DFT results

Compound	Symmetry	Method	Remark	Theoretical band gap [eV]	measured
AmAcN2	R-3m, No. 166	r2SCAN	-	0.00	-
DyLa2Cs3Se6	C2/m, No. 12	HSE06	4f levels left out	2.80	-
C12H10CuN6S2	C2/c	HSE06	-	2.30	-
ordered Cd0.2Zn0.8Se	P3m1, No. 156	r2SCAN	-	1.35	Cd0.2Zn0.8Se (alloy, zincblende, F-43m): band gap 2.37 eV (film, 300 K, spectroscopic ellipsometry)
Sb2S3	P2_1/c, No. 14	HSE06	-	2.22	Sb2S3 (orthorhombic, Pnma): band gap 1.7 eV (300 K)
Mn3SrBr8	R-3m, No. 166	HSE06	-	4.47	-
SnRhSr2O6	P2_1/c, No. 14	HSE06	-	1.52	-
YAl7N8	Cm	GW (G0W0@r2SCAN)	-	5.04	-
PdNa2Br6	P2_1/c, No. 14	HSE06	-	1.85	-
BiNb6Sb	Pm-3, No. 200	r2SCAN	-	0.00	-
YCe2Tl3Se6	C2/m, No. 12	r2SCAN+rVV10	-	0.89	-
Ga2TeSeS	Cc, No. 9	HSE06	-	1.35	-